Task: estimate the r2SCAN+rVV10 result for K3SbI (C2/m).
Answer: heat of formation -0.94 eV/atom

Q: What does the learned potential PET-MAD (on structures that it relaxed and DFT didn't) give for BiOF (Fddd) (ion: F, by: vacancy)?
A: The Em for F vacancy migration (ML potential) is 0.14 eV.

Q: What does r²SCAN give for ε-Ni3N?
A: The cell volume per atom is 9.6 Å3/atom.

Q: What does our DFT code (PBEsol) give for AlN: AlN with 5 N added, in charge state +2, structure b41868?
A: The total energy change from the initial state is -0.14 eV.

Task: estimate the r²SCAN result for CsCl-type HfRu.
Answer: D_calc 13.82 g cm⁻³, decomposition energy ΔEd (compound minus competing phases) -295 meV per atom, E_coh 7.24 eV/atom and DOS at the Fermi level 0.17 per eV per atom

Task: estimate the r²SCAN result for Cs2NaTlF6 (Fm-3m).
Answer: electron effective mass for density of states calculations 0.82 m₀, effective electron mass mn* in the direction of lowest mass 0.85 m₀, heaviest principal electron mass 0.85 m₀, splitting between the lowest and next conduction bands at the conduction band minimum 4.71 eV, density of states effective mass of holes mdh 32.75 m₀ and hole effective mass in the lightest direction 17.31 m₀

Task: estimate the r²SCAN result for ZrMoRu2As2 (P21/m).
Answer: D_calc 9.59 g cm⁻³, decomposition energy ΔEd (compound minus competing phases) 44 meV per atom, E_coh 5.50 eV/atom and DOS at the Fermi level 0.42 per eV per atom

Q: What does r2SCAN+rVV10 give for LaZrSn (I4/mmm)?
A: The D_calc is 6.64 g cm⁻³, the decomposition energy ΔEd (compound minus competing phases) is 12 meV per atom, the E_coh is 5.21 eV/atom and the DOS at the Fermi level is 0.48 per eV per atom.

Q: What does r²SCAN give for BaPd2Si (Pmmn)?
A: The D_calc is 6.86 g cm⁻³, the decomposition energy ΔEd (compound minus competing phases) is 8 meV per atom, the E_coh is 4.47 eV/atom and the DOS at the Fermi level is 0.37 per eV per atom.

Task: estimate the r²SCAN result for a H interstitial defect in PaRhSi3 (I4mm).
Answer: Eb of one added H atom -0.43 eV, partial atomic volume of a single added H atom 3.3 Å3 and change in the cell's net magnetic moment due to a single hydrogen interstitial -0.68 μ_B

Task: estimate the r²SCAN result for CaCo3 (R-3m).
Answer: heat of formation 0.12 eV/atom

Task: estimate the r2SCAN+rVV10 result for La2BiI2 (R-3m).
Answer: magnetization M 0.00 μ_B/atom

Q: What does PBEsol give for ⅓ H + ⅓ OLi + ⅓ SH on the Si face of 3C-SiC(111) at −0.5% strain (remark: counted from the hydrogen-terminated face)?
A: The surface stress increment is -0.140 N/m.

Experimentally, BaTa2O6 (tetragonal, P4/mbm) has a band gap of 3.8 eV.
Q: What does HSE06 give for BaTa2O6 (Amm2)?
A: The theoretical Eg (direct) is 4.48 eV.

Task: estimate the r²SCAN result for the (20-1) surface of NbP2 (C2/m).
Answer: E_vac − EF 5.08 eV

Q: What does r2SCAN+rVV10 give for Ni3Ag2Ge (P-1) (no spin)?
A: The heat of formation is -0.06 eV/atom.

Q: What does VASP (LAK) give for the cation-first InAs-on-AlGa3Sb4 heterojunction at a strain of +0.25% (remark: positive if it keeps its carrier in the second material)?
A: The valence-band lineup is 0.510 eV and the ΔECB is -0.769 eV.

Q: What does r²SCAN give for Sm5Pd2Sb (I4/mcm)?
A: The heat of formation is -0.81 eV/atom.

Task: estimate the r²SCAN result for A15 Mo3Ir.
Answer: cell volume per atom 15.3 Å3/atom

Q: What does r²SCAN give for the (001) facet of RhIn3 (P42/mnm)?
A: The γ_surf is 0.87 J m-2.

Q: What does r²SCAN give for Re2Si (I4/mmm)?
A: The cell volume per atom is 13.4 Å3/atom.

Measurements on BaBr2(H2O) (Pnma) find a formation enthalpy of -255.3 kcal/mol, or -1.845 eV/atom (298 K).
Q: What does r²SCAN give for BaBr2·H2O (P21/m)?
A: The heat of formation is -1.82 eV/atom.

Experimentally, Li2PtGa (F-43m) has a volume of 13.97 Å³/atom (diffraction).
Q: What does PBE give for Li2PtGa (F-43m)?
A: The cell volume per atom is 14.0 Å3/atom.

Q: What does r²SCAN give for HfSiSe (P4/nmm)?
A: The magnetization M is 0.00 μ_B/atom.